Be2C (Fm-3m) was studied in PBEsol, where its length of lattice vector a equals 4.310 Å, its density equals 2.492 g/cc, its mean NN distance equals 1.866 Å, its shortest center-to-vertex distance in the Be coordination polyhedron equals 1.866 Å and its longest Be bond length in the first coordination shell equals 1.866 Å. Experiment gives it a = 4.342 Å (fluorite type) and a density of 2.44 g/cm³ (given as specific gravity). c-BAs (external pressure of 12 GPa) was studied in PET-OMAD-S (machine-learned potential), where its average volume per atom equals 13 Å³ per atom. As measured, BAs (F-43m) at ambient pressure has a volume of 13.63 Å³/atom (diffraction). tetragonal AlB2N3 (No. 119) (biaxially strained by +1.6% in the (001) plane, cell otherwise fixed) was studied in PBEsol, where its elastic strain energy equals 7.851 meV atom⁻¹ and its half-trace of the in-plane stress tensor (compression negative) equals 10.64 GPa. Within PBEsol, cubic Mg4Ag3PdSb4 (magnesium silver palladium antimonide) (No. 215) is found to have a formation enthalpy of -0.4 eV/atom.